Simulation summary

| compound | symmetry | functional | remark | result | measured |
|---|---|---|---|---|---|
| Li4PbSe2I2 | P4/mmm | PET-MAD-S 1.6 (machine-learned potential) | - | single-crystal elastic constant C44 11.23 GPa; Voigt-Reuss-Hill Poisson ratio ν_VRH 0.288; isotropic aggregate VP 3.080 km/s; shear sound speed (polycrystalline) 1.680 km/s; θD from the mean sound velocity 184.2 K | - |
| rocksalt HfN | - | PW91 | - | single-crystal elastic constant C44 119.5 GPa; Voigt-Reuss-Hill Poisson ratio ν_VRH 0.256; isotropic aggregate VP 5.946 km/s; shear sound speed (polycrystalline) 3.404 km/s; θD from the mean sound velocity 496.2 K | C44 150 GPa (295 K, neutron scattering), Poisson's ratio 0.28 (sound velocity), Debye temperature 421 K (B1, calorimetric, computed per mole of metal atoms only, low-temperature specific heat) |
| W2AuAl5 | P4/mmm | PET-OMAD-S (machine-learned potential) | - | single-crystal elastic constant C44 81.05 GPa | - |
| ordered GaTe0.25Se0.5S0.25 | P3m1 | MACE-MPA-0+D3(BJ) (machine-learned potential) | - | single-crystal elastic constant C44 9.90 GPa; Voigt-Reuss-Hill Poisson ratio ν_VRH 0.270 | - |
| In3As2Sb | P3m1 | r2SCAN | - | single-crystal elastic constant C44 22.87 GPa; Voigt-Reuss-Hill Poisson ratio ν_VRH 0.285; Vickers hardness (empirical model) 3.886 GPa; isotropic aggregate VP 3.928 km/s; shear sound speed (polycrystalline) 2.153 km/s; θD from the mean sound velocity 228.2 K | - |
| Pb2GeSe3 | P-3m1 | MACE-MPA-0 (machine-learned potential) | - | single-crystal elastic constant C44 36.39 GPa; Voigt-Reuss-Hill Poisson ratio ν_VRH 0.294; isotropic aggregate VP 3.317 km/s; shear sound speed (polycrystalline) 1.793 km/s; θD from the mean sound velocity 197.3 K | - |
| Be3PbO4 | P-62c | MACE-MPA-0 (machine-learned potential) | - | single-crystal elastic constant C44 42.75 GPa; Voigt-Reuss-Hill Poisson ratio ν_VRH 0.295; isotropic aggregate VP 6.070 km/s; shear sound speed (polycrystalline) 3.274 km/s; θD from the mean sound velocity 493.4 K | - |
| AlTi2Co | R3m | EAM (force field) | doubtful: it relaxed to a cell whose proportions differ from the given one's by over 8% | single-crystal elastic constant C44 29.50 GPa; Voigt-Reuss-Hill Poisson ratio ν_VRH 0.337; isotropic aggregate VP 5.572 km/s; shear sound speed (polycrystalline) 2.765 km/s; θD from the mean sound velocity 367.5 K | - |